Compound, Space group, System, Method, Result, experimental value
delafossite CuGaO2, R-3m, -, CHGNet 0.3.0 (machine-learned potential), mean atomic volume 11 A^3/atom, volume 11.32 Å³/atom (diffraction)
GeSi5, Cmc21, -, rSCAN, mean atomic volume 22 A^3/atom, -
ordered Sn0.125Si0.875C, P3m1, "+2.4% biaxial strain in the (0001) plane, other dimensions held", r2SCAN, direction-averaged hole mass mh (harmonic mean) 0.622 m₀; energy relative to the unstrained structure 21.38 meV/atom; mean in-plane stress σ∥ (positive = tensile) 12.28 GPa, -
diamond cubic silicon, Fd-3m, -, PBE, mean atomic volume 20 A^3/atom, "volume 20.02 Å³/atom (300 K, diffraction)"
Hf4S2Se3Te3, P3m1, "+2% uniaxial strain along [1-100], other dimensions held", LDA, electronic density of states near the Fermi level (within about 0.4 eV) 0.197 states/eV per atom, -
calcium titanium oxide (CaTiO3), Pm-3m, on the lattice of PbTiO3, PBE, CBM effective mass 0.57 m₀, -
tin cadmium fluoride (SnCd2F6), I4/mmm, -, PBE, calculated VBM–CBM gap 1.6 eV, -
α-sodium trioxovanadate(V), -, +2% biaxial strain in the (001) plane, r²SCANh, calculated VBM–CBM gap 4.4 eV, "unstrained NaVO3 (C2/c): band gap 3.1 eV (powder, 295 K, diffuse reflectance)"
yttrium scandate (YScO3), P6_3/mmc, +1.5% biaxial strain in the (0001) plane, PBE, lattice parameter a 3.636 Å; lattice parameter c 12.21 Å; ρ 4.321 g/cc; mean nearest-neighbour distance 2.122 Å; shortest center-to-vertex distance in the Y coordination polyhedron 2.321 Å; largest Y–ligand distance in the first coordination shell 2.321 Å, "unstrained YScO3 (perovskite, Pnma): density 4.931 g/cm³ (from unit-cell volume)"
fluorite-type cobalt disilicide, Fm-3m, -, LDA, mean atomic volume 12 A^3/atom, volume 12.87 Å³/atom (diffraction)
cadmium(II) chloride (CdCl2), R-3m, -, PBE+D3(BJ), isotropic shear modulus μ (Hill approximation) 10.39 GPa; Young's modulus (Voigt–Reuss–Hill average) 26.96 GPa; elastic stiffness c11 55.28 GPa; elastic stiffness c12 21.75 GPa; elastic stiffness c13 11.40 GPa, -
MgZn2-type ScRu2, -, -, AM05, mean atomic volume 16 A^3/atom, -